Calculated properties

At the DFT (PBE) level, the (010) surface of Ga4AlAs4Sb (space group Cm) (6.1 Å film) shows an electron affinity of 4.7 eV.
As measured, Al (Fm-3m) has a mean surface energy of 1.12 J/m². At the WC level, the (111) face of α-Al (slab thickness = 9.2 Å) (remark: doubtful: it includes the strain energy of another functional's geometry) shows a surface energy of 0.9 J/m2.
At the r2SCAN+rVV10 level, a sheet of SbOBr (space group P4/nmm) (2 layers) shows an ionization potential of 6.9 eV.
At the HSE03 level, Na3Li3CdBr8 (space group C2/m) (remark: doubtful: it includes the strain energy of another functional's geometry) shows an energy of mixing from Na6CdBr8 and Li6CdBr8 in the Fm-3m structure of 15.46 meV/atom.
At the DFT (PBEsol) level, Sc3YGaN5 (space group Cmcm) shows a formation energy of -1.6 eV/atom.
At the r2SCAN meta-GGA level, PtAu (space group P-6m2) shows a volume of 16 Å³/atom.
According to PET-OMat-S (machine-learned potential), the (100) face of SrCa5 (space group C2/m) (slab thickness = 6.5 Å) has a surface energy of 0.4 J/m2.
At the DFT (PBEsol) level, RuNi2AgAl4 (space group R-3m) shows a density of states within about 0.4 eV of the Fermi level of 0.315 states/eV per atom.
At the DFT (PBE) level, Hg2ZnS3 (space group Imm2) shows a shear modulus (Hill average) of 20.14 GPa, a Young's modulus (Hill average) of 53.94 GPa, a highest zone-centre vibration of the computed cell of 289.9 cm⁻¹, a Poisson's ratio (Hill average) of 0.339, a longitudinal speed of sound in a polycrystal of 3.599 km/s and a transverse speed of sound in a polycrystal of 1.776 km/s.
According to PET-MAD-S 1.6 (machine-learned potential), MgAl (space group R-3m) has a shear modulus (Hill average) of 30.72 GPa, a Young's modulus (Hill average) of 77.41 GPa, an elastic constant C11 of 90.67 GPa, an elastic constant C12 of 33.00 GPa, an elastic constant C13 of 32.04 GPa and an elastic constant C33 of 110.0 GPa.
Experimentally, La2O3 (P-3m1) has a formation enthalpy of -428.6 kcal/mol (hexagonal, 298 K). At the SevenNet-l3i5 (machine-learned potential) level, hexagonal La2O3 shows a formation energy of -3.4 eV/atom.
According to DFT (PBEsol), the (001) face of ordered Sc0.5Al0.5N (space group I4_1/amd) (slab thickness = 8.3 Å) has a mean distance to the nearest neighbour of 2.046 Å, a distance between the film's outermost nuclei of 6.462 Å and a shortest distance between two atoms of 1.911 Å.
At the DFT-LDA level, the (10-10) face of Ta2NbC3 (space group P-3m1) (slab thickness = 10.9 Å) (remark: doubtful: it includes the strain energy of another functional's geometry) shows a surface energy of 3.8 J/m2.
Experimentally, GeSe (Pnma) has a band gap of 1.0 eV (single crystal, optical absorption). According to HSE06@PBE, alpha-GeSe (space group Pnma) has a calculated band gap of 1.1 eV.
At the DFT (PBEsol) level, the (11-20) face of SrSnMoO6 (space group P312) (slab thickness = 5.3 Å) shows a mean distance to the nearest neighbour of 1.918 Å, a distance between the film's outermost nuclei of 6.213 Å and a shortest distance between two atoms of 1.685 Å.
At the PBE+D3(BJ) level, ordered In0.5Ga0.5Se (space group R3m) shows a formation energy of -0.5 eV/atom.
According to DFT (PBE), the (111) face of awaruite (Ni3Fe) (slab thickness = 6.1 Å) has a work function of 5.0 eV.
At the DFT (PBEsol) level, the neutral H interstitial (H_i) in ordered Ba0.75Sr0.25 (space group P6_3/mmc) (Sr-rich environment, 24 atoms per supercell) shows a formation energy of -0.7 eV.
According to DFT (PBEsol), a (11-20)-oriented film of NbN (thickness t ≈ 9 Å) has a work function of 4.1 eV.
At the DFT (PBEsol) level, a (100)-oriented film of ordered Zr0.5Ti0.5O2 (around 10 angstroms thick, outermost oxygen swapped out for sulfur) shows a mean distance to the nearest neighbour of 1.957 Å, a height between the outermost atoms of 10.67 Å and a distance from a replaced site to the nearest atom of the rest of the film of 2.457 Å.
At the DFT (PBEsol) level, the (110) face of rock-salt PbSe (space group Fm-3m) (slab thickness = 8.6 Å) shows a mean distance to the nearest neighbour of 2.847 Å, a distance between the film's outermost nuclei of 6.309 Å and a shortest distance between two atoms of 2.841 Å.
At the DFT (PBE) level, the (100) face of WFeCo2P2 (space group Pmn2_1) (slab thickness = 3.6 Å) shows a density of states within about 0.2 eV of the Fermi level of 0.997 states/eV per atom, a spin polarisation near the Fermi level of -29.55 % and a largest spin moment on one atom of 2.266 μB.
According to r2SCAN+D3(BJ), a sheet of WMoS2Se2 (space group Cm) (1 layer) has a cleavage energy of 0.4 J/m2.
At the DFT (PBE) level, RbC8 (space group P6/mmm) shows a lattice constant a of 4.974 Å, a lattice constant c of 5.841 Å, a density of 2.408 g/cm³, a mean distance to the nearest neighbour of 1.638 Å and a shortest distance between two atoms of 1.436 Å.
At the DFT (PBE) level, the (100) face of Na4PdPtAs4 (space group C2/m) (slab thickness = 13.6 Å) shows a work function of 2.3 eV.
At the DFT (PBEsol) level, the (100) surface of TaNbN (space group P4/nmm) (7.8 Å film) shows a mean distance to the nearest neighbour of 2.115 Å, a distance between the film's outermost nuclei of 6.519 Å and a shortest distance between two atoms of 1.995 Å.
At the DFT (PBE) level, a neutral O vacancy (next to 3 Mg and 1 Zn) in MgZnO2 (space group P3m1) (36-atom cell, from the pure elements) shows a formation energy of 5.2 eV.
At the MS2 level, Cs6Cl5Br (space group Cmmm) (remark: doubtful: it includes the strain energy of another functional's geometry) shows a formation energy of -2.0 eV/atom.
According to WC, the (010) face of GaAl2P3 (space group Imm2) (slab thickness = 11.6 Å) has a calculated band gap of 1.2 eV.
At the Stillinger-Weber (force field) level, Cd2Zn3S4Se (space group R3m) shows a bulk modulus of 76 GPa.
According to DFT (PBEsol), an In atom occupying an Ag lattice site (In_Ag) in Ag3Li3Ga2 (space group P-6m2) (1 out of 9) has a density of states within about 0.4 eV of the Fermi level of 0.335 states/eV per atom.
According to DFT (PBE), a neutral Si vacancy (V_Si) (site 3 of 8) in ordered Hf0.125Ti0.875Si (space group Pm) (32-atom simulation cell) has a density of states within about 0.4 eV of the Fermi level of 0.540 states/eV per atom.